Simulation summary

[hybrid DFT (HSE06)] FeCoNi2 (No. 123): theoretical band gap Eg = 0.00 eV
[HSE06@PBE] Na2O (sodium oxide) (No. 225): theoretical band gap Eg = 3.48 eV
[DFT (PBEsol)] KRhSe2 (No. 166): theoretical band gap Eg = 0.68 eV
[DSH] CuPN2 (I-42d), +1.6% uniaxial strain along [001]: theoretical band gap Eg = 4.13 eV
[evGW0@PBEsol] GaAl3N4 (No. 38): theoretical band gap Eg = 4.63 eV; vs observed: Al0.75Ga0.25N (alloy, wurtzite, P63mc): band gap 5.25 eV (film, 300 K, deep-UV photoluminescence)
[DFT (PBEsol)] Au2InGaTe4 (I-4), at 8 GPa: theoretical band gap Eg = 0.00 eV
[DFT (r2SCAN)] PdCoO2 delafossite, +1.5% uniaxial strain along [0001]: theoretical band gap Eg = 0.00 eV; vs observed: unstrained PdCoO2 (R-3m): band gap 0 eV (a metal, no gap)
[hybrid DFT (HSE06)] PbHg4SeTe4 (No. 160): theoretical band gap Eg = 0.31 eV
[B3LYP+SOC] CdIn2GeSbAs3 (No. 8), -1.5% uniaxial strain along [010]: theoretical band gap Eg = 0.44 eV
[hybrid DFT (HSE06)] InGa4P2As3 (No. 160), +2.4% biaxial strain in the (0001) plane: theoretical band gap Eg = 1.04 eV
[B3PW91] B7NP6 (No. 119), -3.6% uniaxial strain along [001]: theoretical band gap Eg = 1.58 eV
[DFT (LDA)] LaPt2Al3 (No. 191): theoretical band gap Eg = 0.00 eV
[EV93] rutile tin dioxide (No. 136), +3.6% biaxial strain in the (110) plane, other dimensions held: theoretical band gap Eg = 0.68 eV; vs observed: SnO2 (P42/mnm): band gap 3.6 eV (n-type)
[DFT (LDA)] BaZn (Pm-3m): theoretical band gap Eg = 0.00 eV
[DFT (r2SCAN)] double perovskite Ba2ScNbO6: theoretical band gap Eg = 3.22 eV
[r²SCANh] K2NaTiOF5 (No. 107): theoretical band gap Eg = 5.64 eV